Computed values

Compound & Symmetry & System & Functional & Remark & Result & experiment \\
\hline
RbYS$_2$ & R-3m, rhombohedral & - & DFT-r2SCAN & - & volume 27 Å³ per atom & volume = 26.95 Å³/atom (302 K, diffraction) \\
HfSnTeSSe2 & P1 & - & DFT-PBE & - & volume 36 Å³ per atom & - \\
monoclinic Cd4 Hg2 S1 Se1 Te4 & C2 & - & rSCAN & - & hole mass (harmonic mean over directions) 0.135 m_e & - \\
MgO & - & (110)-oriented film, about 14 Å thick & DFT (LDA) & - & theoretical band gap 2.1 eV & - \\
NbSSe & P-6m2, hexagonal & neutral S self-interstitial, 36-atom cell & GFN1-xTB (tight binding) & - & density of states within about 0.4 eV of the Fermi level 0.906 states/eV per atom & - \\
HfGeSi4N8 & I-4 & - & GFN1-xTB (tight binding) & - & theoretical widest gap near the Fermi level 2.219 eV; theoretical gap between filled and empty levels 2.219 eV & - \\
cubic Laves phase MgCu$_2$ & - & - & DFT-r2SCAN & - & lattice constant a 6.962 Å & a = 7.03 Å (C15 (Cu2Mg type)) \\
ordered Hf$_{0.25}$Ti$_{0.75}$N & R-3m, rhombohedral & neutral Ti-site vacancy (site 2 of 2), 32-atom cell & LAK & - & density of states within about 0.4 eV of the Fermi level 0.328 states/eV per atom & - \\
InAlN2 & R-3m & (11-20) surface, 6.2 Å film & DFT-PBEsol & - & work function 4.7 eV & - \\
GaAl$_2$N$_2$As(100) surface & P2$_1$, monoclinic & 5.2 Å film & HSE06@PBE & - & electron affinity 3.9 eV & - \\
CoNiZrTiO6 & R3 & - & DFT-r2SCAN & - & magnetic moment 0.3 μB per atom & - \\
gamma-Ni$_2$SiO$_4$ & - & Bi dopant on a Si site, 1 in 4 & MS2 & doubtful: it includes the strain energy of another functional's geometry & substitution energy 6.2 eV & - \\
Zr$_2$CSn MAX phase & - & - & DFT-PBE & - & density of states within about 0.4 eV of the Fermi level 0.362 states/eV per atom & - \\
InGa2Al3N6 & P1 & - & DFT-PBE & - & lattice constant a 3.222 Å; lattice constant b 5.221 Å; lattice constant c 8.587 Å & - \\
In$_2$GaNAs$_2$ & P3m1, trigonal & neutral N-on-As antisite (next to 4 In), 24-atom cell, from the pure elements & PET-MAD-S 1.6 (machine-learned potential) & - & formation energy 0.6 eV & - \\
Sc$_2$InGaO$_6$(10-10) surface & P-3m1, trigonal & 8.7 Å film & DFT-HSE06 & - & theoretical smallest direct gap 3.579 eV & - \\